First-principles data

compound & symmetry & system & theory & remark & result & measured \\
\hline
Th$_{2}$RhAgPb$_{2}$ & P6$_{3}$mc & - & r²SCAN & - & cell volume per atom 26.6 Å³ per atom & - \\
Be$_{2}$SiON$_{2}$ & I-4m2 & - & AFQMC on cohesion (against r2SCAN) & - & ΔE$_{coh}$ (AFQMC − DFT) -0.05 eV per atom & - \\
VWNi$_{2}$B$_{2}$ & P2$_{1}$/m & - & GGA-PBE & - & cell volume per atom 10.0 Å³ per atom & - \\
Cr$_{4}$NiB$_{4}$H & Imm2 & - & r²SCAN & - & modulus of elasticity in shear 166 GPa; Young's modulus 405 GPa & - \\
Ni3Si2O5(OH)4 & P31m & transition: Curie & r2SCAN+rVV10 fit to orders & - & Curie-Weiss temperature from energy mapping 51 K; magnon bandwidth W from a fit to the energies of magnetic configurations 22 meV & - \\
Na4FeO2F3 & R-3m & - & r2SCAN+U & - & maximum atomic magnetic moment μ$_{max}$ 4.05 μB; net magnetization 0.52 T; energy of the lowest non-ferromagnetic order relative to the ferromagnetic state 12 meV per magnetic atom & - \\
BaPt & Fm-3m & ISPIN = 1 & r2SCAN+rVV10 & - & cell volume per atom 31.8 Å³ per atom & BaPt (P63/mmc): volume 30.01 Å³/atom (293 K, diffraction) \\
KSCN & Cm & - & r²SCAN & - & E$_{form}$ -0.49 eV per atom & KSCN (Pbcm): formation enthalpy -200.2 kJ/mol, or -0.5187 eV/atom (298 K) \\
CuCrF$_{6}$ & P2$_{1}$/m & - & r2SCAN+U & - & cell volume per atom 11.5 Å³ per atom & - \\
wurtzstannite Cu2ZnGeS4 & - & - & r²SCAN & - & theoretical density 4.41 g/cm³; energy above the convex hull of competing phases 6 meV atom⁻¹; atomization energy per atom 3.68 eV per atom & density 4.37 g/cm³ (orthorhombic wurtz-stannite, observed) \\
Hg$_{2}$OCl & P-1 & - & r2SCAN+D4 & - & E$_{form}$ -0.55 eV per atom & - \\
GdThC$_{2}$Br & Cm & - & r2SCAN+rVV10 & the magnetic order is undecided & maximum atomic magnetic moment μ$_{max}$ 6.88 μB; net magnetization 0.00 T; spin polarization ratio at the Fermi energy (absolute value) 0.0 %; energy of the lowest non-ferromagnetic order relative to the ferromagnetic state -1 meV per magnetic atom & - \\